Simulation summary

hybrid DFT (HSE06) predicts that a 2D sheet of beta-GaS (space group No. 194) (4-layer slab) has an E_vac − E_CBM of 3.74 eV.
DFT (PBE) gives an orthorhombic Sc2 Se3(010) slab (space group No. 62) (5.7 Å thick) an E_vac − E_CBM of 4.56 eV.
DFT (PBE) gives a rhombohedral K4 P2 Zn1(11-20) slab (space group No. 166) (8.5 Å thick) an E_vac − E_CBM of 2.50 eV.
DFT (PBE) predicts that a trigonal In1 N3 Sc2(10-10) slab (space group No. 164) (11.2 Å thick) has an E_vac − E_CBM of 3.42 eV.
DFT (r2SCAN) gives a tetragonal Al2 Ga1 In1 N4(100) slab (space group No. 82) (9.0 Å thick) an E_vac − E_CBM of 4.31 eV.
hybrid DFT (HSE06) predicts that a wurtzite CdTe(10-10) slab (4.0 Å thick) has an E_vac − E_CBM of 3.36 eV. Measurements on CdTe (F-43m) find an electron affinity of 4.5 eV (300 K).
LAK predicts that the (11-20) surface of wurtzite InN (space group P63mc) (7.1 Å film) has an E_vac − E_CBM of 4.82 eV. When InN (P63mc) is measured, the electron affinity is 5.7 eV.
DFT (PBEsol) predicts that the (11-20) surface of MgSiAs2 (space group P3m1) (10.1 Å film) has an E_vac − E_CBM of 4.31 eV.
DFT (PBEsol) predicts that a 2D sheet of 3R-MoS2 (2-layer slab) (remark: doubtful) has an E_vac − E_CBM of 4.29 eV. As measured, MoS2 (P63/mmc) has an electron affinity of 4 eV.
DFT (PBE) gives a (001) film of HfO2 (about 8 Å thick, with S for the outermost O) an E_vac − E_CBM of 5.02 eV.
PBE+D3(BJ) predicts that a 2D sheet of monoclinic Ge1 Se6 Sn2 (space group No. 12) (2-layer slab) has an E_vac − E_CBM of 5.50 eV.
hybrid DFT (HSE06) predicts that an orthorhombic C1 Cs1 N1(010) slab (space group No. 38) (14.4 Å thick) has an E_vac − E_CBM of 0.90 eV.
optB88-vdW predicts that a tetragonal Hf1 O4 Zr1(100) slab (space group No. 119) (8.0 Å thick) has an E_vac − E_CBM of 2.99 eV.
DFT (PBEsol) predicts that a tetragonal Hf1 Se4 Zr1(100) slab (space group No. 119) (5.3 Å thick) has an E_vac − E_CBM of 5.04 eV.
HSE06@PBE gives an orthorhombic O2 Zr1(100) slab (space group No. 29) (7.9 Å thick) an E_vac − E_CBM of 3.03 eV. Measurements on O2 Zr1 (phase not stated) find an electron affinity of 2.5 eV.
DFT (PBEsol) gives a cubic AlSb(110) slab (10.9 Å thick) an E_vac − E_CBM of 4.43 eV. In experiments on it, the electron affinity is 3.65 eV (single crystal, (110) face, photoelectric threshold minus gap).
HSE06@PBE gives a 2D sheet of orthorhombic Br1 Ge2 P1 (space group No. 31) (1L) an E_vac − E_CBM of 4.00 eV.
HSEsol predicts that the (11-20) surface of YScO3 (space group P3m1) (7.1 Å film) has an E_vac − E_CBM of 1.38 eV.
DFT (PBE) predicts that the (010) surface of ScAlN2 (space group Cm) (10.1 Å film) has an E_vac − E_CBM of 1.97 eV.
DFT (PBE) gives a rhombohedral Al1 La2 O6 Sc1(11-20) slab (space group No. 148) (8.3 Å thick) an E_vac − E_CBM of 2.11 eV.
HSE06@PBE predicts that a cubic ZnS(110) slab (9.5 Å thick) has an E_vac − E_CBM of 3.24 eV. Experimentally, the (110) surface of ZnS (F-43m) has an electron affinity of 3.8 eV ((110) face, photoemission ionisation energy minus band gap).
DFT (PBEsol) gives a tetragonal Al1 Ga2 P3(100) slab (space group No. 119) (5.8 Å thick) an E_vac − E_CBM of 5.16 eV.
DFT (LDA) predicts that a 2D sheet of Br1 Cr1 O1 has an E_vac − E_CBM of 4.64 eV.
DFT (PBEsol) predicts that a cubic K2SiF6(110) slab (space group No. 225) (5.7 Å thick) has an E_vac − E_CBM of 1.34 eV.